First-principles data

VNiSi (Pnma, #62), -1.2% [001] uniaxial strain by PBEsol => mean atomic volume 11.8 Å³/atom
Cu3SbTe4 (P-43m, #215) by r2SCAN => mean atomic volume 27.9 Å³/atom
Cu2SnSiBr12 (P-1) by PBEsol => mean atomic volume 29.9 Å³/atom
YScSe2O6F2 (Pm, #6), -0.8% equibiaxial strain in (010) by MACE-MPA-0 (machine-learned potential) => mean atomic volume 16.0 Å³/atom
NiCo3Ge3Si (R3), -0.8% biaxial strain in the (10-10) plane by HSE12s => mean atomic volume 11.4 Å³/atom
Y2Pt2O5 (P42/m, #84) by PET-OMat-S (machine-learned potential) => mean atomic volume 12.9 Å³/atom
InBi (P-6m2, #187), +1% [0001] uniaxial strain by HSE06 (remark: doubtful: it relaxed to a cell whose proportions differ from the given one's by over 8%) => mean atomic volume 29.4 Å³/atom [expt.: unstrained InBi (P4/nmm): volume 29.88 Å³/atom (diffraction)]
La2Mo2C3 (C2/m, #12) by optPBE-vdW => mean atomic volume 16.7 Å³/atom
CuRhF6 (P-3, #147) by SevenNet-l3i5 (machine-learned potential) => mean atomic volume 12.5 Å³/atom
Sb2O3 (P63mc, #186) by PBEsol => mean atomic volume 13.5 Å³/atom [expt.: Sb2O3 (Fd-3m): volume 17.17 Å³/atom (diffraction)]
C20F18N4 (P-1, #2) by PET-MAD-S 1.6+D3(BJ) (machine-learned potential) => mean atomic volume 12.0 Å³/atom
NiPdGe2O8 (Imm2, #44) by r2SCAN => mean atomic volume 9.5 Å³/atom